AM05 gives Mn2CoNi (space group Pmmm, no. 47) ((001) biaxial strain, ε = +2%) a net magnetization of 0.00 μB/atom.
DFT (r2SCAN) predicts that HgPtAs (space group P4/nmm, no. 129) (at a pressure of 1.5 GPa) (remark: doubtful) has an average DOS within approximately ±0.2 eV of the Fermi level of 0.437 states/eV per atom.
DFT-PBE predicts that RuCoNi2 (space group R-3m, no. 166) has an average DOS within approximately ±0.2 eV of the Fermi level of 1.342 states/eV per atom, a ⟨vF⟩ of 2.905 10⁵ m/s, a spin polarisation of the electronic states near the Fermi level of -32.54 % and a largest single-site spin moment (m_max) of 1.735 μ_B.
DFT-PBE predicts that CsCl-type ruthenium monosilicide (space group Pm-3m, no. 221) (at a pressure of 6 GPa) has a lattice parameter a of 2.918 Å, a calculated density of 8.636 g cm⁻³, a mean distance to the closest neighbouring atom of 2.527 Å, a shortest bond length from Si to its first coordination sphere of 2.527 Å, a longest center-to-vertex distance in the Si coordination polyhedron of 2.527 Å and a relative volume change of -2.228 %. Experiment gives RuSi (α, CsCl type, Pm-3m) at ambient pressure a = 2.9 Å. Experiment gives RuSi (β, B2, Pm-3m) at ambient pressure a density of 8.5 g/cm³.
DFT-PBEsol predicts that a 2D form of NbNBr has an average DOS within approximately ±0.2 eV of the Fermi level of 1.313 states/eV per atom.
DFT (LDA) gives LuInTa2O8 (space group P2) (remark: doubtful) a hole eff. mass (directional harmonic avg.) of 1.454 m0.
DFT-PBE gives AuInSn2 (space group P4mm, no. 99) a calculated band-gap energy of 0.00 eV.
DFT-PBE predicts that CrTiZrN3 (space group Imm2, no. 44) ((001) biaxial strain, ε = +2%) has an average DOS within approximately ±0.2 eV of the Fermi level of 0.360 states/eV per atom, a spin polarisation of the electronic states near the Fermi level of -21.01 %, a largest single-site spin moment (m_max) of 2.196 μ_B, an E_strained − E_unstrained of 11.35 meV atom⁻¹ and a mean biaxial stress (tension positive) of 8.722 GPa.
GW (G0W0@PBE) predicts that ordered Ga1.5Al0.5O3 (space group R3, no. 146) has a calculated band-gap energy of 4.90 eV. Measurements on Ga1.5Al0.5O3 (alloy, monoclinic beta, C2/m) find a band gap of 5.15 eV (film, XPS energy loss onset).
SevenNet-l3i5 (machine-learned potential) gives NaAgPdH4 (space group P4/nmm, no. 129) a volume of 11.9 Å³ per atom.
DFT-PBE gives AuCuSn2 (space group P-3m1) (-0.8% biaxial strain in the (10-10) plane) a volume of 21.3 Å³ per atom.
MACE-MPA-0 (machine-learned potential) predicts that ordered Mg0.5Zn0.5O (space group P3m1, no. 156) has a volume of 12.3 Å³ per atom.
PBE0@PBE predicts that CsCl-type CsI (space group Pm-3m) has a calculated min. direct gap of 5.563 eV. When it is measured, the band gap is 6.4 eV.
DFT-PBE predicts that Al4P2AsSb (space group Pmm2, no. 25) (at a pressure of 3 GPa) (remark: doubtful) has a static dielectric constant κ of 11.4.
DFT (r2SCAN) predicts that Sc5AlN6 (space group C2/m) (+2.25% uniaxial strain along [100]) has an E_strained − E_unstrained of 6.787 meV atom⁻¹ and a uniaxial stress (tension positive) of 9.053 GPa.
DFT-PBE predicts that ZrSi2O6 (space group C222, no. 21) (at the lattice parameters of GeSi2O6) has a hole eff. mass (directional harmonic avg.) of 2.378 m0.
PET-OMAD-S (machine-learned potential) gives WO3 (tungsten(VI) oxide) (space group P-421m, no. 113) ((001) biaxial strain, ε = +1.5%) a volume of 14.1 Å³ per atom. When unstrained WO3 (P21/c) is measured, the volume is 13.24 Å³/atom (diffraction).
DFT-PBE gives PbCdTe2 (space group P3m1, no. 156) an average electron effective mass of 0.33 m0.
rVV10 predicts that ordered W0.25Mo0.75Te2 (space group Pmm2, no. 25) has a bulk modulus B of 40 GPa.
DFT-PBE predicts that GeSi2 (space group C2/m, no. 12) (ε_[100] = +3%, uniaxial) has a volume of 21.9 Å³ per atom.
PET-OMAD-S (machine-learned potential) gives a sheet of SnBiSbTe4 a lowest optical phonon frequency at Γ (imaginary shown as negative) of 28.48 cm⁻¹.
DFT-PBEsol predicts that HgZn3S3Te (space group Cm, no. 8) (ε_[001] = -1.5%, uniaxial) has a volume of 22.5 Å³ per atom.
DFT-PBEsol predicts that Rb2AgInF6 (space group Fm-3m, no. 225) has a calculated density of 4.784 g cm⁻³, a mean distance to the closest neighbouring atom of 2.325 Å, a lattice parameter a of 8.899 Å and a mean distance d_avg of the 12 nearest atoms from the Rb site of 3.149 Å. As measured, it has a = 8.897 Å (cubic elpasolite).
DFT-PBEsol gives Cs2LiVO4 (space group Cmc21, no. 36) ((001) biaxial strain, ε = +2%) (remark: doubtful) an average electron effective mass of 4.00 m0.